formula, space group, case, experimental value, method, remark, result
AuPdSn, "Imm2, #44", -, -, r2SCAN+SOC, -, volume 20 Å³ per atom
scheelite ScVO4, -, -, "ScVO4 (I41/amd): optical gap 3.49 eV (77 K, lowest band of the luminescence excitation spectrum)", r2SCANh, -, theoretical band gap 3.7 eV
NiSn2, Fm-3m, -, -, PBEsol+DMFT, -, largest lasting moment of a d shell in the paramagnet 0.038 μB; largest instantaneous moment of a d shell 0.954 μB; mass enhancement of the quasiparticles 1.135
Mg2Cd3S5, R-3m, "+2% biaxial strain in the (10-10) plane, other dimensions held", -, r²SCAN, -, theoretical band gap 1.5 eV
Al2Se5, C2/m, -3% uniaxial strain along [010], -, LDA, -, theoretical band gap 1.3 eV
ZrAuAl2, "P4/mmm, #123", -, -, PET-OMAD-S (machine-learned potential), -, formation energy -0.6 eV per atom
MgTi2Ir3, "P4/mmm, #123", -, -, GGA-PBEsol, -, elastic constant C33 215.5 GPa; elastic constant C44 102.4 GPa; Poisson's ratio (Hill average) 0.286; longitudinal speed of sound in a polycrystal 4.821 km/s; transverse speed of sound in a polycrystal 2.638 km/s; elastic Debye temperature 356.8 K
Pt2S3Te, P3m1, +3% biaxial strain in the (0001) plane, -, rVV10, without LO-TO splitting, highest zone-center phonon frequency 288 cm⁻¹
TlRbSe, "F-43m, #216", -, -, r²SCAN, -, hole mass (harmonic mean over directions) 1.047 m_e
ZrNi4Sn, F-43m, -, -, LDA, -, formation energy -0.4 eV per atom
TlNO3, "R3m, #160", on the lattice of KNO3, -, vdW-DF-cx, -, theoretical band gap 2.5 eV
Ti2TaVGe2, "P-4m2, #115", on the lattice of Ti2ZrVGe2, -, r²SCAN, -, lowest optical phonon at the zone centre (negative if imaginary) 108.5 cm⁻¹